First-principles data

r2SCAN gives Y6IrO12 (R-3, No. 148) (remark: doubtful) a CBM effective mass of 2.39 m₀.

PBEsol predicts that Pd2AuAl (P4/mmm, No. 123) (remark: without LO-TO splitting) has a highest phonon wavenumber at q = 0 (without LO–TO splitting) of 327 cm^-1.

LDA gives Pb7Bi2 (P-31m, No. 162) (-2.4% isotropic strain within the (0001) plane) a volume of 28.3 Å3/atom.

PBEsol+SOC predicts that VCrIr6 (P4/mmm) has a density of states N(E) averaged over approximately EF ± 0.2 eV of 0.749 states/eV per atom, a largest on-site spin moment of 1.530 Bohr magnetons and a maximum absolute site-resolved orbital moment m_orb of 0.027 Bohr magnetons.

LDA gives yttrium hypocarbide electride a density of states N(E) averaged over approximately EF ± 0.2 eV of 0.956 states/eV per atom and a mean Fermi velocity ⟨vF⟩ of 2.158 10⁵ m/s.

HSE06+D3(BJ) gives Mo2SnS6 (P3m1) a computed energy gap of 0.62 eV.

r2SCAN gives VPd5Te (P4/mmm, No. 123) (+0.75% axial strain in the [001] direction) a net magnetization of 0.00 Bohr magnetons per atom.

PBEsol predicts that Zr5Cu3 (P4/mmm, No. 123) (+1.5% isotropic strain within the (001) plane) has a R(589 nm) of 57.62 %, an index of refraction at 589 nm of 3.113, an extinction coefficient at 589 nm of 3.530, an index of refraction at 193 nm of 1.249 and an extinction coefficient at 193 nm of 2.043.

MACE-MPA-0+D3(BJ) (machine-learned potential) predicts that GaSeCl (Pmmn, No. 59) has a formation energy from the elements of -0.81 eV/atom.

PBEsol+DMFT predicts that TiTe2 (titanium(IV) telluride) (Cmce, No. 64) has a computed energy gap of 0.00 eV. Measurements on TiTe2 (P-3m1) find a band gap of 0 eV (metallic, no gap).

r2SCAN predicts that BaAg2IrF8 (P2/m, No. 10) (+3% isotropic strain within the (100) plane) has a longest F–neighbour distance in the first coordination sphere of 2.984 Å and an εzz (z normal to the (100) plane) of -2.715 %.

HSE06 predicts that TlTaO4 (P2/c, No. 13) has a computed direct band gap of 3.866 eV and a hole eff. mass (directional harmonic avg.) of 0.917 m₀.

r2SCAN gives Ba2GeTe4 (P21/m, No. 11) a unit cell dimension a of 7.750 Å, a length of lattice vector b of 7.705 Å, a unit-cell edge length c of 9.599 Å, a volumetric mass density of 5.233 g/cc, a nearest-neighbor distance averaged over all atoms of 2.850 Å and a conventional-cell β of 108.3 deg.

PBEsol gives La3Ni2Sn7 (Cmmm, No. 65) (-2.4% axial strain in the [010] direction) a volume of 23.7 Å3/atom.

HSE06 gives FrCrSe2 (R-3m, No. 166) a Debye temperature from elastic constants of 229.2 K.

r2SCAN predicts that CrAg5 (Cmmm, No. 65) (parallel spins) has a net magnetization of 0.75 Bohr magnetons per atom.

r2SCAN predicts that LiFeBr2I2 (C2) (remark: doubtful) has a hole eff. mass (directional harmonic avg.) of 1.974 m₀.

PBEsol+DMFT predicts that TiW2Al6 (C222) (at 12 GPa) has a largest long-lived d-shell local moment in the paramagnetic state of 0.327 Bohr magnetons, a largest instantaneous d-electron local moment of 1.676 Bohr magnetons and a mass enhancement factor of 1.110.

PBEsol gives Ti8Ir3Ag (P4/mmm, No. 123) a volume of 15.4 Å3/atom.

r2SCAN predicts that LaIr2AsSi (I4mm, No. 107) has a volumetric mass density of 11.54 g/cc, a nearest-neighbor distance averaged over all atoms of 2.570 Å, a unit cell dimension a of 4.137 Å, a unit-cell edge length c of 10.53 Å and a mean As-site bond distance (CN = 5) of 2.562 Å.

MACE-MPA-0+D3(BJ) (machine-learned potential) gives ordered Hf0.5Ti0.5NiSi (R3m, No. 160) (-1% isotropic strain within the (0001) plane) a volume of 14.6 Å3/atom.

HSE06 gives CdS (cadmium monosulfide) (P3m1, No. 156) a computed direct band gap of 2.130 eV. In experiments on CdS (P63mc), the band gap is 2.4 eV (bulk).

PET-OMat-S (machine-learned potential) predicts that TiWNiAl5 (P2) (+3% uniaxial strain along [010]) has a strain energy per atom of 9.783 meV/atom and a longitudinal stress in uniaxial tension (+) or compression (−) of 6.710 GPa.

LAK gives TaPt6Sn (P4/mmm) (-1.5% biaxial strain in the (001) plane) a density of states N(E) averaged over approximately EF ± 0.2 eV of 0.482 states/eV per atom.

r2SCAN predicts that Cs2ScI5 (P4/mmm) (+1.5% uniaxial strain along [001]) (remark: doubtful) has a hole eff. mass (directional harmonic avg.) of 0.919 m₀.

PBEsol predicts that SrMgAl4 (P6/mmm, No. 191) has a density of states N(E) averaged over approximately EF ± 0.2 eV of 0.504 states/eV per atom, a G_VRH of 25.18 GPa, a polycrystalline Young's modulus (Hill) of 63.93 GPa, a Voigt-Reuss-Hill Poisson ratio ν_VRH of 0.270, a longitudinal acoustic velocity (polycrystalline average) of 5.364 km/s and a polycrystalline shear wave velocity of 3.013 km/s.

PBEsol gives MgTiFe4 (F-43m, No. 216) (remark: doubtful) a longitudinal acoustic velocity (polycrystalline average) of 6.611 km/s, a polycrystalline shear wave velocity of 3.746 km/s and a Debye temperature from elastic constants of 536.1 K.

PBEsol gives UAg2Si2 (I4/mmm, No. 139) a C13 of 100.7 GPa, a C33 of 191.6 GPa, a C44 of 59.24 GPa, a largest on-site spin moment of 2.138 Bohr magnetons, a Voigt-Reuss-Hill Poisson ratio ν_VRH of 0.303 and a longitudinal acoustic velocity (polycrystalline average) of 4.573 km/s.

HSE06 gives Pt4AuNi5 (P4/mmm, No. 123) (FM ordering) a density of states N(E) averaged over approximately EF ± 0.4 eV of 0.353 states/eV per atom, a spin polarisation near the Fermi level of -42.67 % and a largest on-site spin moment of 1.263 Bohr magnetons.

SevenNet-0+D3(BJ) (machine-learned potential) gives C4H11NO2Se (Pmn21, No. 31) (remark: without LO-TO splitting) a highest phonon wavenumber at q = 0 (without LO–TO splitting) of 3104 cm^-1.

HSE06+BSE gives PbMgF4 (Cmcm, No. 63) a binding energy Eb of the lowest-energy direct exciton of 0.873 eV, a first bright exciton energy EX of 5.735 eV and a 589 nm refractive index with excitonic contributions included of 1.823.

r2SCAN gives ScIn3S6 (R32, No. 155) (R32 chemical order, 38% hetero-pairs) a formation energy from the elements of -1.09 eV/atom.